First-principles data

| compound | symmetry | case | observed | method | remark | result |
|---|---|---|---|---|---|---|
| HfSi$_{3}$C$_{2}$Ge$_{2}$ | No. 156 | P = 4 GPa | - | PBE | - | length of lattice vector a 3.097 Å; c-axis length 14.06 Å; density 6.143 g/cm^3; average nearest-neighbor distance ⟨d$_{NN}$⟩ 2.130 Å; shortest Ge nearest-neighbour distance 2.403 Å; largest Ge–ligand distance in the first coordination shell 2.671 Å |
| MnFeNi6 | P4/mmm | - | - | PBE | - | formation energy per atom -0.11 eV per atom |
| B20 ruthenium monosilicide | - | - | band gap 0.31 eV (activated resistivity) | GW (G₀W₀@PBE) | doubtful: the step to a band edge, which was taken from another method's bands, may not hold here | calculated minimum direct band gap 0.508 eV |
| Sc$_{2}$Ge$_{2}$Te$_{5}$ | No. 164 | uniaxially strained by -0.5% along [11$\bar{2}$0] | - | rev-vdW-DF2 | - | strain energy E$_{s}$ 0.162 meV atom⁻¹; uniaxial stress (tension positive) -0.333 GPa |
| WHfS$_{4}$ | No. 82 | - | - | MACE-MPA-0 (machine-learned potential) | without LO-TO splitting | ω$_{max}$(Γ) 377 cm-1 |
| InGaPAs | Pm | +2.4% biaxial strain in the (100) plane | - | PBEsol | - | largest In–ligand distance in the first coordination shell 2.649 Å; strain perpendicular to the (100) plane -2.494 % |
| MgO | P63mc | - | MgO (Fm-3m): Poisson's ratio 0.18 (295 K, Voigt-Reuss-Hill average of measured elastic constants), transverse speed of sound 5.968 km/s (polycrystal, 99.95% dense, 295 K, ultrasonic interferometry), Debye temperature 946 K (limit as T approaches 0 K); MgO (rock salt, Fm-3m): longitudinal speed of sound 9.709 km/s (293 K, Hill average of single-crystal constants, resonance) | rigid-ion Morse (force field) | - | elastic tensor component C$_{44}$ 29.20 GPa; Voigt-Reuss-Hill Poisson ratio ν$_{VRH}$ 0.384; speed of sound (longitudinal, polycrystalline) 7.667 km s⁻¹; shear sound speed (polycrystalline) 3.329 km s⁻¹; θ$_{D}$ from elastic constants 487.3 K |
| hafnium monocarbide (HfC) | No. 156 | - | - | PET-OMat-S (machine-learned potential) | - | lowest zone-centre optic mode frequency (negative when imaginary) -162.4 cm-1 |